Compound  Symmetry  Theory  E_form [eV/atom]  measured
Na2BeGeO4  No. 82  r2SCAN  -2.2  -
PdSn2  No. 225  PBE  -0.4  PdSn2 (I41/acd): formation enthalpy -0.518 eV per atom (at 300 K, by direct drop calorimetry)
LuAlWO6  P312  r2SCAN+rVV10  -3.1  -
Lu2Pt  No. 139  r2SCAN  -0.9  -
Na4MoO5  No. 79  r2SCAN  -2.1  -
LiSc2Be6P6  P-31m  r2SCAN  -0.8  -
Li2MoO3(TeO3)  No. 147  r2SCAN+rVV10  -1.9  -
SrGaSbO  No. 160  r2SCAN  -1.7  -
SiPCl  No. 29  r2SCAN+D4  -0.7  -
germanium antimonide  No. 225  PBEsol  0.1  -
β-strontium cyanamide  No. 166  r2SCAN+rVV10  -1.0  SrCN2 (phase not stated): formation enthalpy -72.5 kcal/mol (298 K)
TiSCl  No. 59  rev-vdW-DF2  -1.7  -
Ge2SCl2  No. 63  r2SCAN  -0.6  -
RbNbSe2  No. 194  HSE06  -1.1  -
Pb2InI5  No. 140  r2SCAN+rVV10  -0.7  -
YPt2Al2  I4/mmm  PBE  -1.1  -
ZnInSbTe  No. 160  r2SCAN+rVV10  -0.3  -
CrF6  R-3  r2SCAN+rVV10  -2.2  -
NaCaN2  No. 44  r2SCAN  -0.3  -
Cs2SnAs2  No. 72  r2SCAN  -0.6  -
RbInH4  No. 216  r2SCAN  -0.1  -
ReC  P-6m2  PBE  0.2  -
Mn3GeSeS3  No. 160  r2SCAN+rVV10  -0.8  -
CsSnVO4  P63mc  r2SCAN+rVV10  -2.2  -